Simulation summary

We ran DFT-PBEsol on CoBC [P6̄m2] (pressure: 6 GPa) and found that its density of states within about 0.2 eV of the Fermi level is 1.002 states/eV per atom, its mean Fermi velocity is 1.977 10⁵ m/s, its spin polarisation near the Fermi level is -85.38 % and its largest spin moment on one atom is 1.509 μB.
When Hf₂Ti₃CN₄ [C2/m] ((100)-plane biaxial strain: +1%) is calculated with PET-OMat-S (machine-learned potential), the volume is 10.9 Å³/atom.
When beta-quartz GeO2 [P6222] is calculated with DFT-PBE, the mean electron effective mass is 0.38 m_e.
When Au₃Cu₃Sn₂ [Amm2] (+4.5% axial strain along [100] at fixed cross-section) is calculated with DFT-PBEsol (remark: doubtful), the energy relative to the unstrained cell is 15.46 meV/atom.
When MgO [F4̄3m] is calculated with DFT-PBEsol (remark: doubtful), the mean electronic relative permittivity is 3.058 and the long-wavelength refractive index (mean over directions) is 1.749. As measured, MgO (periclase, Fm-3m) has a refractive index of 1.737 (single crystal, at 589 nm, synthetic). As measured, MgO (phase not stated) has an electronic permittivity of 2.95 (optical frequencies).
When Fe₂CoPd [P4/mmm] ([100]–[001] shear strain: +1.5%) is calculated with DFT-r2SCAN (remark: doubtful: it relaxed to a cell whose proportions differ from the given one's by over 8%), the density of states within about 0.2 eV of the Fermi level is 0.793 states/eV per atom, the mean Fermi velocity is 3.565 10⁵ m/s, the spin polarisation near the Fermi level is -68.14 %, the largest spin moment on one atom is 3.161 μB, the energy relative to the unstrained cell is 0.887 meV/atom and the shear stress is 1.483 GPa.
We ran LDA+U on Mg2STe [P-4m2] (remark: without LO-TO splitting) and found that its highest zone-center phonon frequency is 315 cm-1.
When ordered Cd₀.₂₅Mg₀.₇₅S₀.₇₅Te₀.₂₅ [P3m1] ((0001)-plane biaxial strain: +1%) is calculated with DFT-r2SCAN, the calculated smallest direct gap is 1.546 eV.
We ran PET-OMAD-S (machine-learned potential) on ordered Ga₀.₅Al₀.₅As₀.₅Sb₀.₅ [P3m1] (+0.8% axial strain in the [0001] direction) and found that its volume is 25.7 Å³/atom.
We ran DFT-r2SCAN on NbPtTe4 [P2/m] (at 1.5 GPa) and found that its density of states within about 0.2 eV of the Fermi level is 0.612 states/eV per atom.
When ordered Ga₀.₅Al₁.₅O₃ [R3] is calculated with DFT-r2SCAN, the formation energy is -3.05 eV/atom.
When an ultrathin sheet of PbS is calculated with HSE06@PBE, the ionization energy is 4.68 eV.
We ran DFT-PBE on NbC [F4̄3m] (pressure: 10 GPa) and found that its density of states within about 0.2 eV of the Fermi level is 0.475 states/eV per atom and its mean Fermi velocity is 5.552 10⁵ m/s.
We ran DFT-PBE on Ge3Si3N8 [C2] (-1% uniaxial strain along [100]) and found that its volume is 10.6 Å³/atom.
When TlCuMnN₂ [P4̄m2] is calculated with DFT (LDA), the net magnetic moment is 0.37 μB/atom.
We ran DFT-PBEsol on Pb₂TeO₅ [C2/m] and found that its formation energy is -1.07 eV/atom.
We ran DFT-PBE on BiSbO₄ [Cmmm] (+2.4% axial strain in the [001] direction) (remark: without LO-TO splitting) and found that its highest zone-center phonon frequency is 659 cm-1. As measured, unstrained BiSbO4 (C2/c) has a highest zone-centre phonon of 783 cm⁻¹ (powder, Raman).
We ran DFT-PBEsol on orthorhombic NbPO₅ (+2% axial strain along [100] at fixed cross-section) and found that its calculated band gap is 2.30 eV.
We ran PBE+U on Li₂HfMoO₆ [R3̄] and found that its calculated band gap is 2.13 eV.
We ran SevenNet-0 (machine-learned potential) on ordered PtNi₃Ge₀.₅Si₃.₅ [Pm] and found that its formation energy is -0.52 eV/atom.
We ran PET-OMat-S (machine-learned potential) on Sc2Ag2Sn [P4/mbm] and found that its shear modulus (Hill average) is 34.62 GPa, its Young's modulus (Hill average) is 90.42 GPa, its elastic constant C11 is 112.4 GPa, its elastic constant C12 is 62.88 GPa, its elastic constant C13 is 59.03 GPa and its elastic constant C33 is 112.5 GPa.
We ran GFN1-xTB (tight binding) on SiC [P63mc] (started as P63mc (form 1)) and found that its calculated smallest direct gap is 2.979 eV. In the lab, SiC (3C, F-43m) shows a smallest direct gap of 6.0 eV (298 K).
We ran PBE+D3 on Cu2AlGaO4 [P-31m] (remark: doubtful: it includes the strain energy of another functional's geometry) and found that its formation energy is -1.73 eV/atom.
When CsCoFeF₆ [C2/c] is calculated with DFT-r2SCAN, the largest spin moment on one atom is 4.250 μB.